DFT results

At the r²SCAN level, monoclinic CoNi2B3 (C2/m) shows a ΔE_f of -0.3 eV atom⁻¹.
According to r²SCAN, monoclinic InGa3Al2N6 (Cm) has a V/N of 12 A^3/atom.
At the r²SCAN level, cubic LaPbAlNbO6 (F-43m) ((001) in-plane biaxial strain of -4.5%, no out-of-plane cell relaxation) shows a density of electronic states g(E) within roughly 0.2 eV on either side of the Fermi level of 0.447 states/eV per atom, an elastic strain energy of 77.95 meV atom⁻¹ and a mean biaxial stress (tension positive) of -26.19 GPa.
According to GGA-PBEsol, rhombohedral Cd3Ga2O6 (R3m) (-3% [11-20] uniaxial strain) has a strain averaged over the two transverse directions of 1.381 %.
At the DFT-LDA level, tetragonal BaSrOSe (P4/mmm) (lattice parameters set to BaSrOS values) shows a calculated bandgap of 1.4 eV.
According to PBE+U, monoclinic Co2TeS2O8 (C2/c) has a lattice constant a of 13.28 Å, a length of lattice vector b of 5.149 Å, a cell length c of 11.88 Å and a conventional unit cell angle β of 100.5 °.
At the PBE+D3(BJ) level, W3MoSe12 (P4) (at 1 GPa) shows a lattice constant a of 6.205 Å, a cell length c of 11.00 Å, a density of 6.255 g/cm^3, an average nearest-neighbor distance ⟨d_NN⟩ of 2.351 Å, a shortest center-to-vertex distance in the W coordination polyhedron of 2.250 Å and a distance from W to its farthest first-shell neighbor of 2.456 Å.
According to PBE+D3(BJ), hexagonal SnSeTe (P-6m2) has a ΔE_f of -0.1 eV atom⁻¹.
At the GGA-PBE level, orthorhombic GeSiCSn (Pmm2) shows a ΔE_f of 0.4 eV atom⁻¹.
When unstrained CsGaTe2 (C2/c) is measured, the volume is 38.40 Å³/atom (diffraction). According to PET-MAD-S 1.6 (machine-learned potential), monoclinic CsGaTe2 (C2/c) (biaxial ε_∥ = -2%, (010) plane) has a V/N of 39 A^3/atom.
At the GGA-PBE level, orthorhombic WGeSi (Ibam) ([010] axis strained by +2.4%, remaining dimensions unchanged) shows a density of electronic states g(E) within roughly 0.4 eV on either side of the Fermi level of 0.193 states/eV per atom.
Experiment gives Te (P3121) at ambient pressure a volume of 33.94 Å³/atom (diffraction). According to SevenNet-0 (machine-learned potential), cubic Te (Pm-3m) (2 GPa) has a V/N of 31 A^3/atom.
Experimentally, LaHg (Pm-3m) has a volume of 28.25 Å³/atom (diffraction). According to GGA-PBE, CsCl-type LaHg has a V/N of 30 A^3/atom.
At the GGA-PBEsol level, Ba3ZrPb2O9 (P4/mmm) shows a V/N of 15 A^3/atom.
According to GGA-PBE, rhombohedral LaAsAl2O6 (R32) has an effective mass of electrons of 0.35 m₀.
In experiments on CsCuO (Cmcm), the volume is 25.60 Å³/atom (diffraction). According to GGA-PBEsol, orthorhombic CsCuO (Cmcm) has a V/N of 25 A^3/atom.